First-principles data

Formula	Symmetry	System	Functional	Remark	Result	experimental value
CaB3O3(OH)5·4H2O	P21/c	-	LAK	-	enthalpy of formation -1.65 eV atom⁻¹	-
CsDyCdSe3	Cmcm	-	r2SCAN+D4	4f levels left out	calculated minimum direct band gap 2.69 eV	band gap = 2.51 eV (single crystal, (001) face)
sodium sulfite (Na2SO3)	P-3	on the r2SCAN structure	AFQMC	-	binding energy per atom relative to free atoms 4.07 eV atom⁻¹	cohesive energy = 2364 kJ/mol (enthalpy of atomisation at 298.15 K)
gamma′-trinickel aluminide	Pm-3m	-	revPBE+D3	-	longitudinal sound velocity 6.64 km s⁻¹; transverse speed of sound 3.65 km s⁻¹; T_Debye 537 K	Debye temperature = 462 K (from elastic constants, from measured elastic constants)
alunite (KAl3(SO4)2(OH)6)	-	-	r2SCANh	-	elastic modulus C33 70.1 GPa; elastic modulus C44 44.8 GPa; elastic modulus C66 72.4 GPa	-
CsCl-type TiCo	-	-	DFT-LDA	-	average volume per atom 12.2 Å3/atom	-
Cs2W3O9(TeO3)	P63	-	RPBE	it relaxed far from the starting structure	elastic modulus C33 26.5 GPa; elastic modulus C44 8.5 GPa; elastic modulus C66 28.2 GPa	-
alpha-CsCl	Pm-3m	-	BEEF-vdW	without LO-TO splitting	highest phonon wavenumber at q = 0 (without LO–TO splitting) 70 1/cm	CsCl (Pm-3m): highest zone-centre phonon = 101 cm⁻¹ (film, far-infrared transmission)
Rb3Sb2Br9	P-3m1	-	HSE06, corrected for spin-orbit coupling	-	calculated E_gap 2.30 eV	optical gap = 2.48 eV
iridium diselenide (IrSe2)	Pnma	-	PBE0	-	cell parameter a 20.945 Å; b lattice parameter 3.754 Å; lattice parameter c 5.949 Å	a = 20.94, b = 3.74, c = 5.93 Å (diffraction, on the paper's own axes)
brannerite-type MgV2O6	C2/m	-	PBE+D3	-	average volume per atom 11.4 Å3/atom	volume = 11.28 Å³/atom (diffraction)
Sr2Co2O5	Ima2	-	PBE+U	-	modulus of elasticity in shear (isotropic) 43.8 GPa; polycrystalline Young's modulus E 112 GPa; effective isotropic Poisson ratio 0.282; elastic modulus C11 132 GPa; elastic modulus C12 76.8 GPa; elastic modulus C13 56.1 GPa	-
B1 gadolinium nitride	-	-	rVV10	-	average volume per atom 15.7 Å3/atom	volume = 15.62 Å³/atom (diffraction)
Na2Ti2Sb2O	I4/mmm	-	hybrid DFT (HSE06)	-	average volume per atom 20.7 Å3/atom	volume = 20.40 Å³/atom (diffraction)
CaB4O7	P21/c	-	MACE-MPA-0 (a learned potential that was trained on PBE), at its own relaxed structure and not DFT's	-	average volume per atom 10.3 Å3/atom	-
Sr3Cu2Sc2O5S2	I4/mmm	-	DFT (r2SCAN)	-	binding energy per atom relative to free atoms 5.60 eV atom⁻¹	-